First-principles data

rhombohedral CsGeBr₃ [No. 160], after r2SCAN+rVV10 structural relaxation
functional: QSGW
theoretical min. direct gap: 2.70 eV

hexagonal Fe₂BP₃O₁₂ [No. 176]
functional: DFT-PBE
remark: in its own antiferromagnetic order
net magnetic moment μ: 0.00 μ_B/atom

2H-GaS
functional: DFT (r2SCAN)
theoretical min. direct gap: 2.36 eV
measured: smallest direct gap = 2.92 eV (modulated reflectance at room temperature)

rhombohedral Sb [No. 166]
functional: optB86b-vdW
isotropic shear modulus: 27.5 GPa
polycrystalline Young's modulus E: 67.0 GPa
polycrystalline Poisson's ratio ν: 0.218
elastic constant C11: 96.4 GPa
elastic constant C12: 23.0 GPa
elastic constant C13: 23.7 GPa
measured: shear modulus = 20 GPa (trigonal), Young's modulus = 78 GPa (rhombohedral), Poisson's ratio = 0.33 (293 K), C11 = 99.4 GPa (295 K, quoted from Pace et al.), C12 = 31.4 GPa (trigonal, single crystal, 298 K), C13 = 29.2 GPa (single crystal, 295 K)

orthorhombic CsGeB₃O₇ [No. 33]
functional: HSE06+D3
formation enthalpy: -2.36 eV per atom

orthorhombic Hg₃Cs₂S₄ [No. 72]
functional: hybrid DFT (HSE06)
volume per atom: 30.6 Å3/atom
measured: volume = 29.19 Å³/atom (293 K, diffraction)

monoclinic Al₆BeO₁₀ [No. 14]
functional: HSEsol
a-axis length: 8.866 Å
lattice parameter b: 13.729 Å
lattice constant c: 9.492 Å
lattice parameter β: 90.03 °

rock-salt MnO [Fm-3m]
functional: optB88-vdW
remark: without LO-TO splitting
highest Γ-point phonon frequency: 273 1/cm
measured: highest zone-centre phonon = 293.6 cm⁻¹ (rhombohedrally distorted rock salt, type-II antiferromagnetic, single crystal, 4.3 K, inelastic neutron scattering)

KEuSiS4 [P21]
functional: vdW-DF-cx
formation enthalpy: -1.36 eV per atom

monoclinic Pb₂NbO₈Se₂Cl [No. 4]
functional: PBE+D3
remark: D3 may have made this false
a-axis length: 8.612 Å
lattice parameter b: 5.449 Å
lattice constant c: 10.783 Å
lattice parameter β: 111.56 °

CsCl-type TmAu [Pm-3m]
functional: vdW-DF2
a-axis length: 3.646 Å
measured: a = 3.516 Å (CsCl type, 298 K)

CuSO4 [Pnma]
functional: r²SCAN+U
a-axis length: 8.424 Å
lattice parameter b: 6.659 Å
lattice constant c: 4.842 Å
measured: a = 8.396, b = 6.676, c = 4.827 Å (100 K, diffraction, on the paper's own axes)